r²SCAN+D3(BJ) predicts that cinnabar-type HgSe in P3221 (+2.4% shear strain between [11-20] and [1-100]) has an onset energy of strong light absorption (abs. coeff. 10/μm) of 2.262 eV, a spectral reflectance at 589 nm of 36.78 %, a refractive index at 589 nm of 4.073, an extinction coefficient at 589 nm of 0.194, a refractive index at 193 nm of 1.088 and an extinction coefficient at 193 nm of 1.741. Experimentally, unstrained HgSe (F-43m) has a refractive index of 3.46 (at 589 nm).
evGW@r²SCAN gives ScPO4 in P6_222, #180 (lattice fixed to that of AlPO4) a computed energy gap of 8.76 eV. Experimentally, unstrained ScPO4 (I41/amd) has an optical gap of 7.5 eV (powder, exciton peak in VUV luminescence excitation spectrum).
PBEsol gives Ni2CoAl3 in P3m1 a density of states within about 0.2 eV of the Fermi energy of 0.728 states/eV per atom, a DOS spin polarization near E_F of -39.04 %, a G_VRH of 67.63 GPa, an E_VRH of 175.6 GPa, an elastic modulus C11 of 227.5 GPa and an elastic modulus C12 of 114.3 GPa.
evGW0@r²SCAN predicts that SnO2 in I4/m, #87 (shear strain of +3.38% between the [100] and [001] directions) has a computed direct band gap of 4.213 eV. Experiment gives SnO2 (P42/mnm) a band gap of 3.7 eV (n-type).
r²SCAN gives Sr5Ag in P4/mmm (+2% biaxial strain in the (100) plane) a density of states within about 0.2 eV of the Fermi energy of 1.127 states/eV per atom and an average in-plane stress (tensile positive) of 0.670 GPa.
MS-PBEl gives PdAuCu2In8 in I4/mmm, #139 an E_f of -0.21 eV atom⁻¹.
HSE06 gives CaAlCl5 in C2/c, #15 (lattice fixed to that of CaTiCl5) a computed direct band gap of 4.905 eV.
B1WC predicts that C20H18 in C2, #5 (biaxially strained by +1.2% in the (001) plane) has a computed direct band gap of 4.242 eV.
EAM (force field) predicts that MgAu5Ag2 in I4/mmm, #139 has an incompressibility of 134 GPa.
PBEsol predicts that B2 TiRu has an E_f of -0.76 eV atom⁻¹. In experiments on it, the formation enthalpy is -154 kJ/mol (by calorimetry).
PBEsol predicts that bcc Fe (uniaxially strained by -0.8% along [111]) has a V/N of 10.8 Å³ per atom. In experiments on unstrained Fe (Im-3m), the volume is 11.64 Å³/atom (10 K, diffraction).
r²SCAN+D3(BJ) predicts that Sb2Se2Te in R-3m has a V/N of 28.8 Å³ per atom. Experimentally, Sb2Se2Te (R3m) has a volume of 28.79 Å³/atom (diffraction).
LAK predicts that Y3Ni2Ag3 in P-62m, #189 (remark: doubtful: the average over energy may be far from the value at the Fermi level itself, and can even change the other way) has a density of states within about 0.2 eV of the Fermi energy of 0.683 states/eV per atom.
r²SCAN gives Ga3AlBN5 in R3m a V/N of 10.2 Å³ per atom.
PBEsol predicts that LiInO2 in R-3m, #166 (remark: doubtful) has a harmonic mean of the directional hole effective masses of 1.774 m_e.
MACE-MPA-0 (machine-learned potential) gives In2Ga2GeO8 in C2/m, #12 (biaxially strained by -2% in the (001) plane) an energy difference ΔE with respect to the unstrained lattice of 8.065 meV per atom and an average in-plane stress (tensile positive) of -5.021 GPa.
r²SCAN predicts that RuCoSi in P4/nmm (remark: doubtful: it includes the strain energy of another functional's geometry) has an E_f of -0.33 eV atom⁻¹.
HSE06 predicts that Pb2LiCuS2F2 in P-4m2, #115 has a computed energy gap of 1.96 eV.
PBEsol gives ScNbF8 in Amm2, #38 a V/N of 11.9 Å³ per atom.
SCAN predicts that C4H12Cl2PtS2 in P21/c (at 1.5 GPa) (remark: doubtful) has a harmonic mean of the directional hole effective masses of 6.825 m_e.
HSE06+D3(BJ) predicts that C9H14I6N2O4 in P2_1, #4 (remark: doubtful: it includes the strain energy of another functional's geometry) has an E_f of -0.34 eV atom⁻¹.
HSE06 predicts that La3Y2GaO9 in P3m1, #156 has a computed energy gap of 2.66 eV.
PET-MAD-S 1.6 (machine-learned potential) gives PdSi in P6_3/mmc, #194 (at 3 GPa) a G_VRH of 48.91 GPa, an E_VRH of 133.1 GPa, a relative enthalpy ΔH vs. the Pnma polymorph of 161.6 meV per atom and a Voigt-Reuss-Hill Poisson ratio ν_VRH of 0.360.
HSE06 gives Ba2SrCdTe4 in Imma, #74 (Imma atomic arrangement with 62% mixed pairs) a V/N of 38.2 Å³ per atom.